Computed values

beta-carborundum ((110) in-plane biaxial strain of +2.25%) was studied in DFT-PBE, where its static relative permittivity equals 11. Experimentally, unstrained SiC (3C, F-43m) has a static permittivity of 9.7 (298 K).

Within Stillinger-Weber (force field), Hg3Zn3S5Se (P3m1) (+2% biaxial strain in the (0001) plane) is found to have an atomic volume of 23 Å^3/atom.

B1 strontium monotelluride ((001) in-plane biaxial strain of +1.6%) was studied in MACE-MPA-0 (machine-learned potential) (remark: without LO-TO splitting), where its highest optical phonon frequency at Γ equals 114 cm-1.

Within rev-vdW-DF2, tin monocarbide (R3m, rhombohedral) is found to have an atomic volume of 17 Å^3/atom.

Sr3Ge2As4 (P21/c) was studied in DFT-PBEsol, where its calculated band gap equals 0.7 eV.

Ca4Al2TaNbO12 (I4/mmm, tetragonal) was studied in r2SCAN+rVV10, where its atomic volume equals 11 Å^3/atom.

Within DFT-PBE, B2 ZnY (Pm-3m) is found to have an atomic volume of 23 Å^3/atom. Measurements on ZnY (Pm-3m) find a volume of 22.56 Å³/atom (diffraction).

In4AsN3 (P-43m, cubic) (-0.75% [001] uniaxial strain) was studied in DFT-PBE, where its atomic volume equals 19 Å^3/atom.

Cd8SSeTe6 (Pmm2, orthorhombic) was studied in Stillinger-Weber (force field), where its lowest zone-center optical phonon frequency (negative if imaginary) equals 31.71 cm-1.

zinc-blende CuCl (F-43m) (+1.5% biaxial strain in the (110) plane, other dimensions held) was studied in CHGNet 0.3.0+D3(BJ) (machine-learned potential) (remark: without LO-TO splitting), where its highest optical phonon frequency at Γ equals 132 cm-1. When unstrained CuCl (F-43m) is measured, the highest zone-centre phonon is 173 cm⁻¹ (single crystal, 80 K, Raman).

Within LAK, Mg7V (I4/mmm, tetragonal) ((110) in-plane biaxial strain of -2.4%) is found to have a net spin moment of 0.0 μB/atom.

B2NSb (P-6m2, hexagonal) was studied in DFT (LDA), where its lowest zone-center optical phonon frequency (negative if imaginary) equals -299.7 cm-1.

Within DFT-PBE, TaWN2 (P3m1, trigonal) is found to have an atomic volume of 13 Å^3/atom.

Within GW (G0W0 from PBEsol), lithium hexafluorophosphate (R-3, rhombohedral) ((0001) in-plane biaxial strain of +3%) is found to have a calculated minimum direct band gap of 12.60 eV.

breithauptite (nickel monoantimonide) (P63/mmc, hexagonal) (-2% [0001] uniaxial strain) was studied in MACE-MPA-0 (machine-learned potential), where its strain energy per atom equals 3.547 meV atom⁻¹ and its axial stress under uniaxial loading (tensile positive) equals -3.279 GPa.

MnCoPtNi5 (Pmmm) (-1% biaxial strain in the (001) plane) was studied in PET-OMat-S (machine-learned potential), where its atomic volume equals 12 Å^3/atom.